PET-OMat-S (machine-learned potential) gives AuCu5Sn6 (space group C2/m) a ΔHf of -0.05 eV per atom.
PBE gives Ca3MnAl9Si5 (space group P-62m) a total magnetic moment per atom of 0.00 μ_B/atom.
PBEsol gives scheelite-type sodium rhenate(VII) a harmonic average of the effective mass of holes over crystal directions of 3.108 m_e.
PBEsol predicts that Y2Sc3N5 (space group C2/m) (-1.5% uniaxial strain along [100]) has a strain energy Es of 3.134 meV atom⁻¹ and a longitudinal stress in uniaxial tension (+) or compression (−) of -5.096 GPa.
MACE-MPA-0 (machine-learned potential) predicts that KLiNb2O6 (space group R32) has a cell volume per atom of 12.5 A^3/atom.
HSE06@PBE gives wurtzite gallium monophosphide a computed lowest direct band-gap energy E_dir of 2.156 eV. As measured, GaP (P63mc) has a band gap of 2.19 eV (nanostructure, film, 10 K, photoluminescence excitation).
PBEsol gives InGaO3 (space group C2/m) a me* of 0.18 m_e.
MACE-MPA-0 (machine-learned potential) predicts that AuNiSn2 (space group P-6m2) (-1.2% biaxial strain in the (0001) plane) has a strain energy Es of 2.333 meV atom⁻¹ and an average in-plane normal stress (+ tensile, − compressive) of -1.490 GPa.
PBE0@PBE gives LiAgF2 (space group R-3m) (-2% uniaxial strain along [1-100]) a computed lowest direct band-gap energy E_dir of 5.640 eV.
PBE+D3(BJ) predicts that NbMo3S8 (space group Pmm2) (+4.5% shear strain between [100] and [001]) has a D(E) averaged from about 0.4 eV below to about 0.4 eV above EF of 0.243 states/eV per atom, a strain energy Es of 8.876 meV atom⁻¹ and a shearing stress of 3.641 GPa.
PBE+U predicts that Bi2RuFeO6 (space group Pmm2) (remark: doubtful) has a total magnetic moment per atom of 0.35 μ_B/atom.
r2SCAN gives tin(IV) oxide (SnO2) (space group P6222) a volumetric mass density of 3.652 g/cm^3, a mean distance to the closest neighbouring atom of 1.928 Å, a unit cell dimension a of 5.998 Å, a c-axis length of 6.599 Å and a ⟨d⟩ from the Sn site to its 4 NNs of 1.928 Å. Experimentally, SnO2 (cassiterite, P42/mnm) has a density of 7 g/cm³ (synthetic).
Stillinger-Weber (force field) predicts that ordered Cd0.75Zn0.25S (space group Cm) (-2.4% uniaxial strain along [100]) has a cell volume per atom of 23.2 A^3/atom.
MACE-MPA-0 (machine-learned potential) predicts that Ge7S3Se4 (space group R3m) (R3m order with 29% unlike pairs) has a shear modulus (VRH average) of 17.09 GPa, an E_VRH of 44.54 GPa, a single-crystal elastic constant C11 of 84.21 GPa, a single-crystal elastic constant C12 of 28.26 GPa, a single-crystal elastic constant C13 of 29.67 GPa and a single-crystal elastic constant C33 of 34.11 GPa.
vdW-DF-cx gives Zn3SeTe2 (space group P3m1) a me* of 0.10 m_e.
rSCAN gives ordered Cd0.5Hg0.5S (space group R3m) a computed band gap Eg of 0.55 eV.
WC gives HfTa3 (space group Cmmm) (+3% uniaxial strain along [001], other dimensions held) a D(E) averaged from about 0.2 eV below to about 0.2 eV above EF of 1.522 states/eV per atom.
PBEsol gives Ca6SnO8 (space group Fm-3m) a minimum optical phonon frequency ω_min at the Γ point (imaginary modes negative) of 125.2 1/cm and a relative permittivity εr (electronic contribution, averaged over directions) of 3.629.
LDA predicts that gallium monoselenide (GaSe) (space group P63/mmc) (remark: doubtful: it includes the strain energy of another functional's geometry) has a relative total energy (R3m phase taken as zero) of 168.6 meV atom⁻¹.
PBEsol gives GaAlO3 (space group R-3) a volumetric mass density of 5.248 g/cm^3, a mean distance to the closest neighbouring atom of 1.898 Å, a unit cell dimension a of 4.892 Å and a c-axis length of 26.51 Å.
optB88-vdW gives Sc3InAlN5 (space group R3m) (+2% biaxial strain in the (0001) plane) a computed lowest direct band-gap energy E_dir of 1.524 eV.
PBE gives MgSiSb2 (space group R-3m) a cell volume per atom of 24.4 A^3/atom.
PET-OMAD-S (machine-learned potential) predicts that a sheet of SnPbSSe (+0.75% biaxial strain in its plane) has a strain energy Es of 1.154 meV atom⁻¹ and a mean in-plane 2D stress (positive = tensile) of 0.549 N/m.
HSE06 predicts that a sheet of MoTe2 (-2.4% biaxial strain in its plane) (remark: doubtful: it includes the strain energy of another functional's geometry) has a strain energy Es of 2.681 meV atom⁻¹.
SevenNet-l3i5 (machine-learned potential) predicts that In5Sn (space group R32) (+2% biaxial strain in the (0001) plane, other dimensions held) (remark: doubtful: it relaxed to a cell whose proportions differ from the given one's by over 8%) has a strain energy Es of 4.796 meV atom⁻¹ and an average in-plane normal stress (+ tensile, − compressive) of 1.294 GPa.
GFN1-xTB (tight binding) predicts that Ga2Al3P3As2 (space group Cm) (-1.5% biaxial strain in the (100) plane) has a cell volume per atom of 21.6 A^3/atom.
PBE predicts that fct iron platinum (at 10 GPa) has a unit cell dimension a of 2.687 Å, a c-axis length of 3.710 Å, a volumetric mass density of 15.56 g/cm^3, a mean distance to the closest neighbouring atom of 2.655 Å, a minimum first-shell distance around Fe of 2.655 Å and a longest Fe–neighbour distance in the first coordination sphere of 2.687 Å. When FePt (CuAu type (L1_0), P4/mmm) at ambient pressure is measured, a = 2.719, c = 3.722 Å (primitive tetragonal cell, c/a = 1.369). When FePt (tetraferroplatinum, tetragonal, P4/mmm) at ambient pressure is measured, the density is 15.16 g/cm³.
MACE-MPA-0 (machine-learned potential) predicts that ZnSnPSb (space group Pmm2) has a ΔHf of -0.09 eV per atom.
revTPSS gives rock-salt yttrium monoarsenide a computed band gap Eg of 0.00 eV.
LDA predicts that ScGaO3 (space group R3c) has a harmonic average of the effective mass of holes over crystal directions of 1.943 m_e.
PET-OMAD-S (machine-learned potential) gives Nb3VC3Si (space group P3m1) a B0 of 227 GPa.
PBEsol predicts that La4Ni3O10 (space group I4/mmm) (remark: doubtful) has a total magnetic moment per atom of 0.03 μ_B/atom.